rutile MgF2 in P42/mnm, neutral F vacancy, 24-atom cell by r²SCAN → average displacement of first-nearest-neighbor atoms away from the defect site -0.003 Å, displacement d_max of the most displaced host atom 0.016 Å
Mg3CdCu8 in P-4m2, neutral Cu-on-Mg antisite (next to 12 Cu and 4 Mg), 24-atom cell by LAK → average DOS within approximately ±0.4 eV of the Fermi level 0.360 states/eV per atom
CN2Nb2Ti in Imm2, no. 44 by PET-MAD-S 1.6 (machine-learned potential) → formation energy per atom -1.26 eV per atom
rock-salt magnesium oxide, neutral missing O atom (v_O), 32-atom host supercell, O-rich regime by MACE-MPA-0+D3(BJ) (machine-learned potential) → defect formation energy 7.90 eV
β-cobalt by PBEsol → bulk modulus K 236 GPa; vs observed: bulk modulus 182 GPa (300 K)
Zn2ZrTiO6 in C2/m by r²SCAN+D3(BJ) (remark: doubtful: the cell and its end members may not have kept one structure) → ZnZrO3–ZnTiO3 mixing energy (C2/m endmembers as reference) 24.92 meV/atom
monoclinic C5Nb6(110), 9.1 Å thick by PBE → work function Φ 3.34 eV
Hf2TaNbN4 in Pmm2 by PBEsol → average DOS within approximately ±0.4 eV of the Fermi level 0.314 states/eV per atom
AlCl3, sheet by LDA → electron affinity (EA) 2.67 eV
Ge3Sn in P63mc, no. 186, neutral F in an interstitial position (F_i), 32-atom host supercell, Ge-rich regime by PBE → defect formation energy -2.39 eV
VMnB2 in Amm2, (010) surface, 9.0 Å film by PBEsol → nearest-neighbor distance averaged over all atoms 1.945 Å, geometric slab thickness excluding atomic radii 7.321 Å, closest atom–atom distance 1.693 Å
Ba2SnO4, (001) film, about 13 Å thick, with Pb for the outermost Ba by LDA → nearest-neighbor distance averaged over all atoms 2.202 Å, nearest-neighbour separation between a substitutional atom and the host film 2.722 Å
CdK2O6Se2 in R-3m, no. 166, Sr-on-K substitution (Sr_K), 12.5% Sr doping by PBEsol → cell length a 5.672 Å, length of lattice vector c 19.26 Å, doped-site bond distance d_avg, averaged over the 9 nearest neighbours 2.822 Å, lattice volume change on a per-atom basis 0.737 %
Ga2AlP3 in P3m1, (11-20) surface, 7.7 Å film by PBE → calculated band gap 1.26 eV
CdZnSn2O6 in R3 by PBE → mean atomic volume 12.7 A^3/atom
cubic Laves phase Co2Zr, Nb-on-Zr substitution (Nb_Zr), 12.5% Nb doping by r²SCAN → cell length a 6.818 Å, doped-site bond distance d_avg, averaged over the 16 nearest neighbours 2.830 Å, lattice volume change on a per-atom basis -0.881 %
ZrTi2N3 in Immm, (010) surface, 4.4 Å film by LDA → work function Φ 2.96 eV
RbKH2 in R-3m, (11-20) surface, 6.2 Å film by PBE+D3(BJ) → VBM depth below vacuum 3.27 eV
Fe2MnNi5 in Cmmm, no. 65 by SevenNet-l3i5 (machine-learned potential) → bulk modulus K 131 GPa
AsCa2Cl in P3m1, no. 156, at a (0001) biaxial strain of +1.5%, indices referred to the ordered structure's axes by PBEsol → cell length a 4.377 Å, length of lattice vector c 7.156 Å
N2TaV(100) in Imm2, no. 44, 8.5 Å thick by r²SCAN+rVV10 → work function Φ 4.51 eV
AlGa3N2P2 in Cm, no. 8 by PET-MAD-S 1.6+D3(BJ) (machine-learned potential) → arithmetic mean of the Voigt and Reuss shear moduli 71.54 GPa, Hill-averaged Young's modulus 179.3 GPa, Poisson's ratio (Voigt–Reuss–Hill average) 0.253, Vickers hardness predicted by an empirical model 10.80 GPa, speed of sound (longitudinal, polycrystalline) 6.949 km s⁻¹, polycrystalline transverse sound velocity 3.995 km s⁻¹
half-Heusler LuPtBi in F-43m by MACE-MPA-0 (machine-learned potential) → mean atomic volume 24.4 A^3/atom
Cd2S3Sn in P-3m1, no. 164, neutral Ar in an interstitial position (Ar_i), 24-atom supercell, elemental reference states by r²SCAN → defect formation energy 3.72 eV
tetragonal BaFe2As2 in I4/mmm, (101) surface, 7.5 Å film by PBEsol (remark: doubtful: a missing or small moment may come from starting with too little spin, or none) → average DOS within approximately ±0.2 eV of the Fermi level 1.307 states/eV per atom
ScAlO3 (scandium aluminate) in R3c, no. 161, (11-20) slab, 10.2 Å thick by r²SCAN0 → electron affinity (EA) 1.73 eV
SiO2 (silica) in Ima2, no. 46, N-on-O substitution (N_O) (site 3 of 3), 6.25% N doping by PBEsol → calculated largest gap near EF 4.080 eV, calculated highest occupied to lowest unoccupied eigenvalue gap 0.745 eV; vs observed: undoped SiO2 (amorphous): band gap 8.9 eV (approximate)
InAl2PAs2 in Imm2, (100) surface, 8.2 Å film by PBE+D4 → VBM depth below vacuum 5.39 eV
MoSe2Te2W in Pm, no. 6, I-on-Se substitution (I_Se) (site 1 of 4), 12.5% I doping by LDA (remark: doubtful: the average over energy may be far from the value at the Fermi level itself, and can even change the other way) → average DOS within approximately ±0.4 eV of the Fermi level 0.325 states/eV per atom
Co3NiSi8 in Cmmm, no. 65, Ru-on-Co substitution (Ru_Co) (site 2 of 2), 1 in every 6 substituted by AM05 → average DOS within approximately ±0.4 eV of the Fermi level 0.285 states/eV per atom
ScLaBiFeO6 in R3 by PBEsol (remark: not the ground state) → density 7.091 g/cm³, nearest-neighbor distance averaged over all atoms 2.071 Å, cell length a 5.652 Å, length of lattice vector c 13.83 Å, Bi–neighbour distance averaged over the 6 closest atoms 2.381 Å, La–neighbour distance averaged over the 6 closest atoms 2.491 Å
NiCu2Al3 in P-3m1, (10-10) surface, 14.3 Å film by revPBE → average DOS within approximately ±0.2 eV of the Fermi level 0.264 states/eV per atom